Task: estimate the r2SCAN+rVV10 result for Ag1 In1 Te3 Zn1(001) (space group Cm).
Answer: surface energy 0.47 J/m2

Q: What does r²SCAN give for the (120) surface of FeCoB2 (space group Pmn21)?
A: The work function is 5.11 eV.

Q: What does r2SCAN+U give for Co2Mn3O8 (space group Pmn21)?
A: The V/N is 10.1 Å^3/atom.
Experimentally, it has a volume of 10.16 Å³/atom (diffraction).

Task: estimate the a model fitted to full electron-phonon transport (PBEsol, on bands fitted to HSE06's) result for chalcopyrite CdSnP2 (space group I-42d) (carriers: electrons).
Answer: maximum n-type power factor (direction-averaged, from a model fitted to full matrix elements) 19 μW/(cm K²)